First-principles data

Q: What does hybrid DFT (HSE06) give for InHS2 in Pmn2_1?
A: The calculated band gap is 1.9 eV.

Task: estimate the DFT (r2SCAN) result for rubidium tetrahydroborate in P4_2/nmc.
Answer: density 2.01 g/cm³, ΔE vs. competing phases -123 meV per atom and cohesive energy Ec 3.17 eV atom⁻¹
Experiment gives RbBH4 (cubic, Fm-3m) a density of 1.92 g/cm³.

Q: What does r2SCAN, for the best-conducting or the mean polarisation give for Ru2GaAl2 in I4/mmm (wavelength: 633, thickness: 10)?
A: The energy of the lowest-lying plasmon mode for the most conducting or the mean polarization is 1.27 eV.

Task: estimate the hybrid DFT (HSE06) result for cubic perovskite BZO.
Answer: calculated smallest valence-to-conduction band separation at the same k-point 4.98 eV, density 6.23 g/cm³ and ΔE vs. competing phases -48 meV per atom
When BaZrO3 (Pm-3m) is measured, the smallest direct gap is 4.86 eV (cubic perovskite, UV-visible transmittance) and the density is 6.24 g/cm³ (cubic perovskite).